1. LaGa3SnS7 in P21/c: r²SCAN ΔH_f -1.13 eV atom⁻¹
2. BaAuGa3 in Cmcm: r²SCAN ΔH_f -0.59 eV atom⁻¹
3. cubic Laves phase Fe2Gd: r²SCAN ΔH_f 0.00 eV atom⁻¹ [expt.: formation enthalpy = -35 kJ/mol (at 298 K, by solution calorimetry)]
4. Ag2F8PuSr in Pmmm: r2SCAN+U ΔH_f -3.07 eV atom⁻¹
5. HfMg in R-3m: r²SCAN ΔH_f 0.03 eV atom⁻¹
6. CrNi6Rh in Fmmm: r²SCAN ΔH_f 0.03 eV atom⁻¹
7. AuMg7 in Fm-3m: r²SCAN ΔH_f -0.11 eV atom⁻¹
8. Ni2RhZn in I4/mmm: r²SCAN ΔH_f -0.13 eV atom⁻¹
9. PrTbH2Cl4 in P-6m2: r2SCAN+rVV10 ΔH_f -2.10 eV atom⁻¹
10. aluminum antimonide (AlSb) in P42/mnm: r2SCAN+rVV10 ΔH_f -0.15 eV atom⁻¹ [expt.: AlSb (F-43m): formation enthalpy = -50.2 kJ/mol]
11. Cl6Cs3Cu2Na in P-3m1: r2SCAN+rVV10 ΔH_f -1.66 eV atom⁻¹
12. As2TiW in Imm2: r²SCAN ΔH_f -0.51 eV atom⁻¹
13. Pb2YPaS6 in R3: r2SCAN+rVV10 ΔH_f -1.47 eV atom⁻¹
14. Rh2Sr3Zn2 in Pbcm: r²SCAN ΔH_f -0.36 eV atom⁻¹
15. LaS6Sn3 in P21/m: r2SCAN+rVV10 ΔH_f -0.95 eV atom⁻¹
16. C10H8Br2CdN2 in C2/c: r2SCAN+rVV10 ΔH_f -0.14 eV atom⁻¹
17. Co3Fe2Mn in P4/mmm: r²SCAN ΔH_f -0.23 eV atom⁻¹
18. Pd3TiZr2 in Imma: r²SCAN ΔH_f -0.57 eV atom⁻¹
19. NbTa14Ti in Cmmm: r²SCAN ΔH_f 0.01 eV atom⁻¹
20. ClO2SrTl in P21/m: r²SCAN ΔH_f -1.84 eV atom⁻¹
21. C12H15ClO3S in C2: r2SCAN+rVV10 ΔH_f -0.21 eV atom⁻¹
22. F3InMn in Pm-3m: r2SCAN+U ΔH_f -2.46 eV atom⁻¹
23. AcLaSb4Th2 in P2/m: r2SCAN+rVV10 ΔH_f -1.31 eV atom⁻¹
24. Ga4NiSc in Cmcm: r²SCAN ΔH_f -0.49 eV atom⁻¹
25. Cl6IrLiRb2 in P-3m1: r2SCAN+rVV10 ΔH_f -1.71 eV atom⁻¹
26. Au2Bi2Pd3 in C2/m: r²SCAN ΔH_f -0.14 eV atom⁻¹
27. Al2Sb4Sr3 in C2/m: r2SCAN+rVV10 ΔH_f -0.84 eV atom⁻¹
28. CeCsNaO3 in P21/m: r²SCAN ΔH_f -2.54 eV atom⁻¹
29. AuCoNb in I4mm: r²SCAN ΔH_f -0.06 eV atom⁻¹
30. B2CuPt2 in I4/mmm: r²SCAN ΔH_f -0.16 eV atom⁻¹
31. Ru3TaY2 in Cmmm: r²SCAN ΔH_f -0.42 eV atom⁻¹
32. BaLa5Zn4 in P4/mmm: r²SCAN ΔH_f -0.23 eV atom⁻¹